First-principles data

## Cd2Pb3Sn3S8 [Pmm2], +1.5% uniaxial strain along [100]
r²SCAN results
E_strain: 1.031 meV per atom
axial stress under uniaxial loading (tensile positive): 0.949 GPa

## Pd₄Zr₃Sb₄ [I-42m, tetragonal]
PET-MAD-S 1.6 (machine-learned potential) results
bulk modulus B: 101 GPa

## NbBi₂LiO₆ [R3, rhombohedral]
MACE-MPA-0 (machine-learned potential) results
bulk modulus B: 51 GPa

## Zn₄HgS₅ [I-4, tetragonal]
LDA results
computed band-gap energy: 1.20 eV

## In₂NiLu₆ [P-62m, hexagonal]
r²SCAN results
mass per unit volume: 9.758 g/cm³
average nearest-neighbor distance: 2.988 angstrom
a-axis lattice constant: 8.477 angstrom
lattice parameter c: 3.659 angstrom
mean distance between the nickel site and the 6 closest atoms: 2.733 angstrom

## Pt₅ScP [P4/mmm, tetragonal]
revTPSS results
DOS within ~0.2 eV of EF: 0.205 states/eV per atom

## Zn₃Mg₂SeSTe₃ [C222₁, orthorhombic]
PET-OMAD-S+D3(BJ) (machine-learned potential) results
bulk modulus B: 53 GPa

## MnSrTeO₆ [P312, trigonal]
r²SCAN results
directionally averaged hole effective mass (harmonic mean): 2.807 m_0
shear modulus (VRH average): 53.67 GPa
VRH-averaged elastic modulus E: 138.5 GPa
elastic constant C11: 244.7 GPa
elastic constant C12: 105.8 GPa
elastic constant C13: 59.17 GPa

## Al4AsSb3 [I-42m]
LMBJ results
average electron effective mass: 0.25 m_0

## AlInCu₂O₄ [P2/m, monoclinic]
GGA-PBEsol results
directionally averaged hole effective mass (harmonic mean): 1.147 m_0
shear modulus (VRH average): 54.74 GPa
VRH-averaged elastic modulus E: 147.0 GPa
Hill-averaged Poisson ratio: 0.342
vL (polycrystal): 6.231 km/s

## Ga₃Rh₄Mg [Cmmm, orthorhombic]
GGA-PBEsol results
DOS within ~0.2 eV of EF: 0.183 states/eV per atom

## Sc₂NaAsO₆ [R3, rhombohedral]
SevenNet-0 (machine-learned potential) results
shear modulus (VRH average): 59.37 GPa
VRH-averaged elastic modulus E: 153.5 GPa
elastic constant C11: 231.8 GPa
elastic constant C12: 111.0 GPa
elastic constant C13: 64.77 GPa
elastic constant C33: 184.9 GPa

## Mo₄TaTi [F-43m, cubic]
LDA results
DOS within ~0.2 eV of EF: 0.759 states/eV per atom

## Ti₄Zr₂NbTaAs₄ [Amm2, orthorhombic]
rMS-RPBEl results
computed band-gap energy: 0.00 eV

## SnBaO₃ [R-3m, rhombohedral]
GGA-PBEsol results
volume: 15.2 Å³/atom
experiment: SnBaO3 (Pm-3m): volume = 13.87 Å³/atom (diffraction)

## Mo3Al [Fm-3m]
PBEsol+SOC results
DOS within ~0.2 eV of EF: 0.811 states/eV per atom

## CaV2O6 [C2/m], -2.4% biaxial strain in the (001) plane
r²SCAN results
d_max from V to its first coordination shell: 2.017 angstrom
strain component in the direction normal to (001): 2.202 %

## In₂Ni₃Te₂ [C2/m, monoclinic], +0.5% isotropic strain within the (100) plane
TM results
DOS within ~0.2 eV of EF: 0.488 states/eV per atom

## Pt₃MnLa₂As₄ [P-4m2, tetragonal], (001)-layered antiferromagnetic order
r²SCAN results
a-axis lattice constant: 4.447 angstrom
lattice parameter c: 10.07 angstrom
mass per unit volume: 10.16 g/cm³
average nearest-neighbor distance: 2.689 angstrom

## InSc₃N₄ [Pm-3m, cubic]
GGA-PBEsol results
a-axis lattice constant: 4.524 angstrom
mass per unit volume: 5.483 g/cm³
average nearest-neighbor distance: 2.262 angstrom
shortest N–neighbor distance in the first coordination shell: 2.262 angstrom
d_max from N to its first coordination shell: 2.262 angstrom

## Al₂Ca₆O [Fm-3m, cubic]
r2SCAN+D3(BJ)-ATM results
computed band-gap energy: 0.00 eV

## InAl7As7P [Cm], +3% biaxial strain in the (100) plane, other dimensions held
GGA-PBEsol results
average electron effective mass: 0.08 m_0

## Al₂NiFe [P4/mmm, tetragonal]
HSE results
DOS within ~0.2 eV of EF: 0.228 states/eV per atom
Fermi velocity averaged over the Fermi surface: 6.737 10⁵ m/s

## BiInAg₄ [F-43m, cubic]
HSE results
computed band-gap energy: 0.00 eV